Simulation summary

With r2SCAN+rVV10, we obtain for Ga₂Ni₃Ca (No. 191) a ΔEf of -0.4 eV atom⁻¹.
As measured, VBiO4 (C2/c) has a bulk modulus of 150 GPa. Calculations on pucherite (VBiO₄) with r²SCAN yield a bulk modulus B0 of 89 GPa.
Calculations on SnZn₂S₄ (No. 82) with r2SCAN+rVV10 yield a magnetic moment per atom of 0.0 μ_B/atom.
Calculations on LiSbO₂ (No. 15) with rev-vdW-DF2 yield a calculated band gap of 2.0 eV.
With the study of adsorption in HSE06 (starting from r2SCAN's structures), we obtain for an AuNb₂Ta(110) slab (No. 40) a HSE06 adsorption energy of H of -1.19 eV, an adsorption energy E_ads of CH₃ calculated with the HSE06 hybrid functional of -0.25 eV and a HSE06 adsorption energy of H relative to that of CH₃ of -0.94 eV.
With r²SCAN, we obtain for Hf₄LaN₆ (No. 12) a mean atomic volume of 14 A^3/atom.
With optB86b-vdW, we obtain for TiYSi (No. 129) a calculated band gap of 0.0 eV.
With r²SCAN, we obtain for Tc3Fe13 (Amm2) a mean atomic volume of 12 A^3/atom.
Calculations on a Ti3P-type Ta₃Ge(100) slab with r2SCAN+rVV10 yield a γ_surf of 3.0 J m⁻².
Calculations on a NiVB(010) slab (No. 63) (no spin) with r²SCAN yield a γ_surf of 3.1 J m⁻².
Calculations on the (20-1) surface of Pt2Ge5 (C2/c) with LDA yield an E_vac − EF of 4.7 eV.
With r2SCAN+rVV10, we obtain for CuPt-ordered Ga₀.₅Al₀.₅As a density of 4.52 g cm⁻³, an energy relative to competing phases of 3 meV per atom and a cohesion energy of 3.75 eV atom⁻¹.
Calculations on oxygen at an interstitial site in Al₆Pt₄Sm (No. 187) with r²SCAN (remark: 4f moments left out) yield a binding energy for single-O insertion of 2.37 eV, an excess volume of the cell with one added O atom over the pristine cell of 8.2 Å3 and a Δμ_tot of the cell upon incorporation of a single O atom of 0.00 μ_B.
With HSE06, we obtain for SnCdCs₂Te₄ (No. 121) a calculated band gap of 1.6 eV.
Calculations on PdAgF₄ (No. 12) with HSE06 yield a calculated Eg (direct) of 1.53 eV.
Calculations on a GaCu₄Ce(041) slab (No. 65) with r²SCAN yield an E_vac − EF of 3.5 eV.
Calculations on GaSe₂ (No. 12) with HSE06 yield a calculated band gap of 0.8 eV.
With r²SCAN, we obtain for a NbZr₄Te₄(210) slab (No. 87) a γ_surf of 0.6 J m⁻².
With HSE06, we obtain for BaCuF4 (I4/mcm) a calculated band gap of 5.4 eV.
Experimentally, Mo2S3 (P21/m) has a formation enthalpy of -102 kcal/mol, or -0.8846 eV/atom (298 K). Calculations on Mo₂S₃ (No. 11) with r2SCAN+rVV10 yield a ΔEf of -0.8 eV atom⁻¹.
With learned potential, on a structure that it relaxed and DFT didn't, we obtain for a Heusler SnMnPd₂(110) slab a machine-learning force field (MLFF) adsorption energy ΔE_ads of H at a geometry relaxed only with the MLFF of -0.30 eV.
Experimentally, TiS3 (P21/m) has a density of 3.22 g/cm³ (pycnometry). Calculations on TiS₃ (No. 11) with r2SCAN+rVV10 yield a density of 3.22 g cm⁻³, an energy relative to competing phases of -25 meV per atom and a cohesion energy of 4.70 eV atom⁻¹.
Calculations on Zn₂Cu₂Li (No. 139) with r²SCAN yield a density of 6.86 g cm⁻³, an energy relative to competing phases of 39 meV per atom, a cohesion energy of 2.57 eV atom⁻¹ and a total density of states (TDOS) at EF of 0.25 per eV per atom.
With r²SCAN, we obtain for an Al₃Mn₂Si₂(001) slab (No. 8) (remark: on the first side of (001), next to Al and Mn) an activation barrier Ea for N₂(ads) dissociation calculated with the r2SCAN functional of 1.04 eV.
Experimentally, InKSe2 (C2/c) has a volume of 31.17 Å³/atom (diffraction). With r²SCAN, we obtain for InKSe₂ (No. 122) a mean atomic volume of 33 A^3/atom.
Calculations on ordered BeGe₀.₅Si₀.₅N₂ (No. 82) with r2SCAN+rVV10 yield an interband spacing to the next-higher band at the electron band edge of 0.00 eV, a smallest separation ΔE_min to the next band for near-edge hole states of 0.00 eV, a mh* along the lightest direction of 0.86 mₑ, a maximum eigenvalue of the hole effective-mass tensor of 1.08 mₑ, an absolute VBM offset between spin channels of 0.00 eV and a separation ΔE between the top valence band and the next lower band at the hole band edge of 0.00 eV.
Calculations on a MnMgLa₂O₆(10-14) slab (No. 148) with the study of adsorption in HSE06+D4 (starting from r2SCAN's structures) yield an E_ads of CO (HSE06+D4) of -0.94 eV.
Calculations on MoRh₇Se₃₆Cl₂₄ (No. 1) with r2SCAN+rVV10 (remark: the magnetic order is undecided) yield a maximum atomic magnetic moment μ_max of 1.71 μ_B, a Js of 0.02 T and an energy by which FM order is favored over the best competing order of 0.0 meV per magnetic atom.
With r²SCAN, we obtain for La2NCl (R-3m) a shear modulus of elasticity of 39 GPa and an E-modulus of 99 GPa.
With HSE06, we obtain for half-Heusler NbIrGe (F-43m) a calculated band gap of 1.3 eV.
Experiment gives ZnS (F-43m) an electron mass of 0.2 m_e (infrared cyclotron resonance in pulsed fields). With r2SCAN, without spin-orbit coupling, over all directions, we obtain for zinc-blende ZnS an electron band mass of 0.20 mₑ.
Calculations on ordered Ga₀.₅Al₀.₅Sb (No. 160) with HSE06 yield a calculated band gap of 1.1 eV.